Simulation summary

Compound, Symmetry, Case, experimental value, Functional, Result
hexagonal ZnSe (zinc selenide), No. 194, -, "ZnSe (F-43m): shear modulus = 28.9 GPa (polycrystal, ultrasonic pulse-echo overlap), Young's modulus = 70 GPa; ZnSe (sphalerite, F-43m): Poisson's ratio = 0.28 (CVD material)", DFT-PBEsol, density of electronic states g(E) within roughly 0.2 eV on either side of the Fermi level 0.157 states/eV per atom; average v_F 3.582 10⁵ m/s; modulus of rigidity (Hill average) 11.94 GPa; modulus of elasticity (Hill average) 34.18 GPa; ΔE relative to the WZ phase 266.9 meV per atom; isotropic Poisson ratio (VRH) 0.432
1T-niobium diselenide, No. 164, +5.4% shear strain between [11-20] and [0001], -, rVV10, density of electronic states g(E) within roughly 0.2 eV on either side of the Fermi level 0.648 states/eV per atom; average v_F 4.273 10⁵ m/s; strain energy E_s 3.022 meV per atom; tangential stress 0.777 GPa